{"compound": "orthorhombic Hf4NiCa23O32", "space_group": "Cmmm, orthorhombic", "method": "r2SCAN", "formation enthalpy [eV atom⁻¹]": -3.27}
{"compound": "Ti3Re2Pt", "space_group": "P4/mmm", "system": "(001) surface", "method": "r2SCAN", "meta-GGA (r2SCAN) adsorption energy for *H [eV]": -0.728}
{"compound": "monoclinic NiNb2As", "space_group": "P2_1/m, monoclinic", "method": "r2SCAN", "magnetic moment per atom [μB per atom]": 0.00}
{"compound": "tetragonal PbLi2GeO4(101)", "space_group": "I-42m, tetragonal", "method": "r2SCAN+rVV10", "remark": "perhaps lowered by a distortion", "surface energy σ [J/m^2]": 1.34}
{"compound": "trigonal SnTlTe2", "space_group": "P-3m1, trigonal", "method": "r2SCAN+rVV10", "crystallographic density Dx [g/cm^3]": 7.35, "energy relative to competing phases [meV/atom]": 17, "crystal binding energy relative to isolated atoms [eV atom⁻¹]": 3.00, "N(EF) [per eV per atom]": 0.40}
{"compound": "rhombohedral magnesium orthovanadate", "space_group": "R-3m, rhombohedral", "method": "r2SCAN", "calculated energy band gap [eV]": 3.72, "measured": "Mg3V2O8 (Cmce): optical gap = 3.85 eV (fundamental absorption boundary, optical absorption)"}
{"compound": "tetragonal W8Ba7TlO32", "space_group": "I-4, tetragonal", "method": "B3LYP", "atomic volume [Å³ per atom]": 17.3}
{"compound": "cubic magnesium polonide", "space_group": "F-43m, cubic", "method": "r2SCAN+rVV10", "interband spacing to the next-higher band at the electron band edge [eV]": 3.92, "minimum splitting between the top two valence bands near the VBM [eV]": 0.00, "lowest hole effective mass in any crystal direction [m_0]": 0.83, "largest principal effective mass of holes [m_0]": 0.83, "magnitude of the exchange splitting of the valence band edge [eV]": 0.00, "energy separation to the next band at the valence band maximum [eV]": 0.00}
{"compound": "trigonal Mg2O3H2", "space_group": "P-3m1, trigonal", "method": "r2SCAN+rVV10", "magnetic moment per atom [μB per atom]": 0.00}
{"compound": "kesterite Ag2ZnGeS4", "space_group": "I-4", "method": "HSE06", "calculated energy band gap [eV]": 2.17, "measured": "Ag2ZnGeS4 (phase not stated): band gap = 2.5 eV (powder)"}
{"compound": "monoclinic ZrGd2O5(21-1)", "space_group": "P2_1/c, monoclinic", "method": "r2SCAN", "remark": "may be polar", "surface energy σ [J/m^2]": 1.14}
{"compound": "Th5PSe4", "space_group": "I4/mmm", "method": "r2SCAN", "compression modulus [GPa]": 107}
{"compound": "alpha-strontium pyrovanadate", "space_group": "P-1, triclinic", "method": "HSE06", "calculated energy band gap [eV]": 5.06, "measured": "band gap = 2.97 eV (powder, UV-visible absorption edge)"}
{"compound": "monoclinic MgTi2O10P2", "space_group": "P2_1/c, monoclinic", "method": "r2SCAN", "compression modulus [GPa]": 113}
{"compound": "hexagonal Fe12Zr2P7(10-10)", "space_group": "P-6, hexagonal", "method": "r2SCAN", "adsorption energy of the undissociated H2 molecule with the r²SCAN meta-GGA [eV]": -0.43}
{"compound": "hexagonal Co4UB(10-12)", "space_group": "P6/mmm, hexagonal", "method": "r2SCAN", "electron work function [eV]": 4.21}
{"compound": "Pt3Be2", "space_group": "P-3m1", "system": "(10-12) surface", "method": "the study of a molecule's splitting in DFT (RPBE, on a path from the gas that only a learned potential relaxed)", "remark": "on (10−12)", "activation barrier Ea for dissociating gaseous O2 on the surface, calculated with the RPBE functional [eV]": 0.00}
{"compound": "rhombohedral BiNaSe2", "space_group": "R-3m, rhombohedral", "method": "r2SCAN", "crystallographic density Dx [g/cm^3]": 6.01, "energy relative to competing phases [meV/atom]": -74, "crystal binding energy relative to isolated atoms [eV atom⁻¹]": 2.96, "measured": "BiNaSe2 (NaCl type, disordered cations, Fm-3m): density = 6.4 g/cm³ (powder, pycnometer)"}
{"compound": "rhombohedral PrKSe2", "space_group": "R-3m, rhombohedral", "method": "r2SCAN+rVV10", "remark": "4f moments left out", "magnetic moment per atom [μB per atom]": 0.00}
{"compound": "Zr2NiP", "space_group": "P21/m", "method": "r2SCAN", "magnetic moment per atom [μB per atom]": 0.00}
{"compound": "orthorhombic Co6FeMn", "space_group": "Amm2, orthorhombic", "method": "r2SCAN", "calculated energy band gap [eV]": 0.00}
{"compound": "rhombohedral BiHoSe3", "space_group": "R3m, rhombohedral", "method": "r2SCAN+rVV10", "formation enthalpy [eV atom⁻¹]": -1.28}
{"compound": "triclinic RuCd8Hg7Te8S8", "space_group": "P1, triclinic", "method": "HSE06", "calculated energy band gap [eV]": 0.43}
{"compound": "orthorhombic Pt2Tb3Si3", "space_group": "Cmcm, orthorhombic", "method": "r2SCAN", "formation enthalpy [eV atom⁻¹]": -1.20}